Relaxed structures from a DFT study of ZnSe (F-43m) with Li on 3.12% of the Zn sites (6.9×10²⁰ cm⁻³); periodic array of neutral dopants, at the undoped r2SCAN lattice

They can include metastable forms, forms that only their symmetry keeps from distorting, and reference structures, such as a clean host or a free molecule. Many lattices were held, and may come from another functional.

A doped cell (1 Li, 32 Se and 31 Zn atoms), relaxed in r2SCAN on the undoped crystal's lattice:
64
Lattice="11.333 0 0 0 11.333 0 0 0 11.333" pbc="T T T"
Zn 5.666 -0.001 -0.001
Zn 2.823 2.818 0.034
Zn 0.001 5.665 -0.001
Zn 8.51 8.507 0.034
Se 1.431 1.427 1.429
Se 7.09 1.416 1.415
Se 9.916 4.243 1.416
Se 4.259 4.256 1.417
Se 1.418 7.088 1.415
Se 7.075 7.072 1.419
Se 4.245 9.915 1.417
Se 9.904 9.901 1.428
Zn 2.824 0.031 2.823
Zn 0.031 2.82 2.818
Zn 5.67 2.828 2.828
Zn 2.83 5.668 2.826
Zn 8.505 5.663 2.829
Zn 5.665 8.503 2.829
Zn 11.301 8.509 2.821
Zn 8.512 11.3 2.816
Se 9.916 1.416 4.242
Se 7.084 4.248 4.249
Se 4.25 7.082 4.248
Se 1.417 9.915 4.243
Se 4.261 1.417 4.257
Se 1.421 4.254 4.254
Se 9.916 7.072 4.257
Se 7.079 9.912 4.255
Zn 0 -0.001 5.665
Zn 2.831 2.827 5.667
Zn 8.505 2.827 5.664
Zn 0.005 5.664 5.665
Zn 5.668 5.666 5.666
Zn 2.83 8.503 5.663
Zn 8.507 8.502 5.668
Zn 5.671 11.33 5.665
Se 1.418 1.415 7.087
Se 7.077 1.416 7.075
Se 4.251 4.247 7.082
Se 9.916 4.256 7.074
Se 1.422 7.073 7.075
Se 7.085 7.082 7.082
Se 4.26 9.911 7.073
Se 9.918 9.914 7.087
Zn 8.513 0.027 8.511
Zn 5.666 2.827 8.502
Zn 11.301 2.819 8.51
Zn 2.829 5.659 8.504
Zn 8.507 5.669 8.502
Zn 0.036 8.508 8.51
Zn 5.671 8.503 8.503
Zn 2.824 11.299 8.508
Se 4.245 1.416 9.914
Se 9.904 1.426 9.902
Se 1.416 4.241 9.916
Se 7.078 4.256 9.911
Se 4.259 7.073 9.911
Se 9.917 7.088 9.915
Se 1.432 9.901 9.901
Se 7.089 9.915 9.917
Zn 8.512 2.821 11.297
Zn 5.667 5.665 11.329
Zn 2.824 8.51 11.299
Li 0.002 11.33 11.331
